How well do first-principles methods describe Yb2Pd6In13 (C2/m)?

### Volume
| source | value | notes |
|---|---|---|
| DFT-r2SCAN | 20.84 Å³/atom | calculated |
| lab | 20.59 Å³/atom | diffraction |